Calculated properties

rhombohedral dicalcium nitride (Ca2N) (space group R-3m, no. 166) by vdW-DF3-opt2 -> lattice constant a 3.565 angstrom, lattice parameter c 18.939 angstrom [measured: a = 3.638 Å (anti-CdCl2 type)]
orthorhombic barium tetratitanate (BaTi4O9) (space group Pmmn, no. 59) by PBE+D3 -> ΔEf -3.1 eV/atom
rhombohedral Fe2LuO4 (space group R-3m, no. 166) by r²SCAN+D4 -> spin magnetic moment μS on the iron atom 3.54 μB
B1 strontium telluride by LAK -> elastic stiffness constant C33 81.8 GPa, elastic stiffness constant C44 16.7 GPa, elastic stiffness constant C66 16.7 GPa
orthorhombic PbVO5SeF (space group Pbca, no. 61) by PBE+U -> cell volume per atom 15 Å³/atom [measured: volume 14.46 Å³/atom (293 K, diffraction)]
W5B21 (space group P63/m) by revPBE -> cell volume per atom 9 Å³/atom
rhombohedral arsenic(III) iodide (AsI3) (space group R-3, no. 148) by PBE0 -> cell volume per atom 48 Å³/atom [measured: volume 40.19 Å³/atom (diffraction)]
rhombohedral beryllium silicate (Be2SiO4) (space group R-3, no. 148) by r²SCAN+rVV10 -> ΔEf -3.1 eV/atom [measured: formation enthalpy -3.1749 eV/atom (298 K)]
orthorhombic perovskite samarium scandate by DFT (LDA) -> ΔEf -3.9 eV/atom
chalcopyrite copper aluminium diselenide by DFT (LDA) -> lattice constant a 5.497 angstrom, lattice parameter c 10.937 angstrom [measured: a = 5.617, c = 10.92 Å (chalcopyrite, 298 K)]
orthorhombic PbFeO4B (space group Pnma, no. 62) by r²SCAN+U (remark: in its own antiferromagnetic order) -> magnetic moment per atom 0.0 μB/atom
cubic thulium sesquisulfide (Tm2S3) (space group Ia-3, no. 206) by RPBE -> cell volume per atom 25 Å³/atom [measured: volume 24.35 Å³/atom (diffraction)]
ilmenite ferrous titanate by r²SCAN+D4 -> cell volume per atom 10 Å³/atom [measured: volume 10.53 Å³/atom (diffraction)]
monazite cerium orthophosphate by rev-vdW-DF2 -> spin magnetic moment μS on the cerium atom 0.94 μB
K (space group Im-3m) by HSEsol -> cell volume per atom 73 Å³/atom [measured: volume 71.77 Å³/atom (66 K, diffraction)]
fcc copper by DFT-HSE06 -> bulk modulus B 128 GPa [measured: bulk modulus 140 GPa (cold-drawn)]
orthorhombic perovskite strontium hafnate (space group Pnma, no. 62) by DFT (LDA) -> lattice constant a 5.728 angstrom, lattice parameter b 8.048 angstrom, lattice parameter c 5.682 angstrom [measured: a = 4.069 Å (perovskite, pseudocubic one-formula cell, on the paper's own axes)]
rock-salt europium(II) selenide by PET-OMat, harmonic, on a structure that the potential relaxed and DFT didn't (remark: without LO-TO splitting) -> highest optical phonon frequency at Γ 129 1/cm [measured: zone-centre TO phonon 130 cm⁻¹ (cubic, 4.2 K, Raman scattering)]
tetragonal Hg2Pt (space group P4/mmm, no. 123) by DFT-r2SCAN -> cell volume per atom 22 Å³/atom [measured: volume 21.33 Å³/atom (diffraction)]
orthoferrite SmFeO3 (space group Pnma, no. 62), based on the r²SCAN + U crystal structure by PBEsol with its own U and V (remark: 4f moments left out) -> spin magnetic moment μS on the iron atom 3.89 μB [measured: ordered moment 3.692 μB (single crystal, for Fe, single-crystal neutron diffraction at 300 K)]
orthorhombic PdK2Se10 (space group Pbam, no. 55), structure from r2SCAN with the rVV10 vdW correction by r²SCANh -> calculated min. direct gap 1.56 eV
triclinic Pb2V2O11Se2 (space group P-1, no. 2) by HSEsol -> calculated band-gap energy 3.7 eV [measured: Pb2V2O11Se2 (triclinic): band gap 2.39 eV]
inverse spinel magnesium indium sulfide (space group Imma, no. 74) by SCAN -> calculated min. direct gap 1.49 eV
cubic magnesium germanide, with r2SCAN cell and atomic positions by DFT-HSE06 -> calculated min. direct gap 1.75 eV [measured: smallest direct gap 1.64 eV (antifluorite, E0 transition at k = 0, tentative assignment, electroreflectance)]
cubic thallous iodide by revPBE+D3 (remark: D3 may have made this false) -> cell volume per atom 41 Å³/atom [measured: volume 36.99 Å³/atom (diffraction)]
zinc-blende indium(III) phosphide (space group F-43m, no. 216), structure from r2SCAN with the rVV10 vdW correction by evGW0 -> calculated band-gap energy 1.5 eV [measured: band gap 1.35 eV (sphalerite, at Γ)]
C14 Laves phase Fe2Nb by HSE06+D3 -> magnetic moment per atom 1.6 μB/atom
δ-yttrium sesquisulfide (space group P2_1/m, no. 11) by DFT-PBEsol -> cell volume per atom 23 Å³/atom [measured: volume 23.57 Å³/atom (293 K, diffraction)]
orthorhombic ZnSm2BaO5 (space group Pnma, no. 62) by B3LYP -> lattice constant a 12.687 angstrom, lattice parameter b 5.860 angstrom, lattice parameter c 7.309 angstrom [measured: a = 7.204, b = 12.588, c = 5.812 Å (orthorhombic green phase (BaY2CuO5 type), (Pbnm setting, x-ray powder Rietveld refinement, on the paper's own axes)]
orthorhombic VCuRb2S4 (space group Fddd, no. 70) by PBE0 -> calculated band-gap energy 3.1 eV
cubic cerium dialuminide (CeAl2) (space group Fd-3m, no. 227) by revPBE+D3 -> lattice constant a 7.805 angstrom [measured: a = 8.06 Å (C15 (Cu2Mg type), diffraction)]
zero-dimensional perovskite tetracesium lead hexabromide by HSE06+D3 -> ΔEf -1.8 eV/atom